Benchmark for orthorhombic black P

Density
- calculated, r2SCAN+D3(BJ): 2.647 g/cm³
- calculated, r2SCAN+rVV10: 2.61 g/cm³
- experiment: 2.7 g/cm³ (black, orthorhombic)

Thermal expansion at 300 K
- calculated, r2SCAN+rVV10: 7.3 10⁻⁶/K
- experiment: 8.47 10⁻⁶/K (A17 orthorhombic, 298 to 750 K, synchrotron powder XRD)